Computed values

Formula & Symmetry & Case & Method & Remark & Result & observed \\
\hline
KMnSbI6 & P312 & neutral Sb-on-I antisite, 27-atom cell & HSEsol & doubtful & calculated largest energy gap near the Fermi level 1.296 eV; calculated energy separation between the highest filled and lowest empty states 1.296 eV; cell spin magnetic moment 13 Bohr magnetons; maximum atom-resolved spin moment 4.508 Bohr magnetons & - \\
trigonal silicon carbide & P3m1, No. 156 & - & TM & - & calculated largest energy gap near the Fermi level 1.680 eV; calculated energy separation between the highest filled and lowest empty states 1.680 eV & SiC (6H): band gap = 3.02 eV (at low temperature) \\
Cd3SbClI2 & Pm & Br substituting for I (2-fold site), 1 in 8 & HSE06 & - & calculated largest energy gap near the Fermi level 1.341 eV; calculated energy separation between the highest filled and lowest empty states 1.341 eV & - \\
Ba2BiTaO6 & R-3 & Rh substituting for Ta, 1 in 4 & HSE06 & - & calculated largest energy gap near the Fermi level 1.078 eV; calculated energy separation between the highest filled and lowest empty states 0.591 eV; cell spin magnetic moment 2 Bohr magnetons; maximum atom-resolved spin moment 1.171 Bohr magnetons & Ba2BiTaO6 (R-3): band gap = 3.2 eV (film, 40 nm, optical absorption) \\
orthorhombic antiperovskite Ba$_{3}$SiO & - & S replacing O (S$_{\mathrm{O}}$), 1 in 8 & HSE06 & - & calculated largest energy gap near the Fermi level 0.899 eV; calculated energy separation between the highest filled and lowest empty states 0.899 eV & undoped Ba3SiO (orthorhombic inverse perovskite, Pnma): band gap = 0.62 eV (ceramic, 300 K, diffuse reflectance) \\
monoclinic In$_{2}$Ga$_{3}$Al$_{2}$N$_{7}$ (indium gallium aluminum nitride) & Cm, No. 8 & neutral vacant N site (Va$_{\mathrm{N}}$) (next to 2 Al, 1 Ga and 1 In), 42-atom cell & HSE06 & - & calculated largest energy gap near the Fermi level 2.736 eV; calculated energy separation between the highest filled and lowest empty states 0.000 eV & - \\
chalcopyrite silver indium telluride & - & Pb replacing In (Pb$_{\mathrm{In}}$), 1 in 8 & HSE06 & - & calculated largest energy gap near the Fermi level 0.225 eV; calculated energy separation between the highest filled and lowest empty states 0.000 eV & undoped AgInTe2 (chalcopyrite, I-42d): band gap = 0.96 eV \\
rhombohedral NaICl$_{2}$ & R-3m, No. 166 & - & GW (G0W0@HSE06) & - & calculated largest energy gap near the Fermi level 4.543 eV; calculated energy separation between the highest filled and lowest empty states 4.543 eV & - \\
monoclinic MgSn$_{2}$ZnO$_{4}$ (magnesium tin zinc oxide) & Pm, No. 6 & neutral vacant O site (Va$_{\mathrm{O}}$) (site 1 of 4), 32-atom cell & RS-DDH & - & calculated largest energy gap near the Fermi level 1.686 eV; calculated energy separation between the highest filled and lowest empty states 1.686 eV & - \\
chalcopyrite copper indium sulfide & I-42d, No. 122 & - & r2SCAN+D3(BJ)-ATM & - & calculated largest energy gap near the Fermi level 0.394 eV; calculated energy separation between the highest filled and lowest empty states 0.394 eV & band gap = 1.5 eV (tetragonal, direct) \\
tetragonal TaIrZn$_{2}$ intermetallic & I-4m2, No. 119 & - & HSE06 & - & calculated largest energy gap near the Fermi level 0.453 eV; calculated energy separation between the highest filled and lowest empty states 0.453 eV & - \\
monoclinic Rb$_{2}$CaBr$_{4}$ (rubidium calcium bromide) & C2/m, No. 12 & - & r2SCANh & - & calculated largest energy gap near the Fermi level 5.475 eV; calculated energy separation between the highest filled and lowest empty states 5.475 eV & - \\
orthorhombic Mg$_{2}$Zn$_{5}$Te$_{7}$ (magnesium zinc telluride) & Imm2, No. 44 & neutral vacant Mg site (Va$_{\mathrm{Mg}}$), 28-atom cell & HSE06 & doubtful: the moment doesn't fit the electron count, so bands are partly filled on this k-mesh & calculated largest energy gap near the Fermi level 1.730 eV; calculated energy separation between the highest filled and lowest empty states 0.000 eV; cell spin magnetic moment 0.999 Bohr magnetons; maximum atom-resolved spin moment 0.232 Bohr magnetons & - \\
monoclinic HAlSO$_{5}$ & C2/c, No. 15 & Ge replacing Al (Ge$_{\mathrm{Al}}$), 1 in 4 & TM & - & calculated largest energy gap near the Fermi level 3.000 eV; calculated energy separation between the highest filled and lowest empty states 0.267 eV & - \\
monoclinic Ca$_{2}$AlGeP & P2$_{1}$/m, No. 11 & - & HSE06 & - & calculated largest energy gap near the Fermi level 0.444 eV; calculated energy separation between the highest filled and lowest empty states 0.444 eV & - \\
rhombohedral NaLa$_{2}$FeO$_{6}$ (sodium lanthanum iron oxide) & R-3, No. 148 & Co replacing Fe (Co$_{\mathrm{Fe}}$), 1 in 4 & r2SCAN & - & calculated largest energy gap near the Fermi level 0.746 eV; calculated energy separation between the highest filled and lowest empty states 0.529 eV & - \\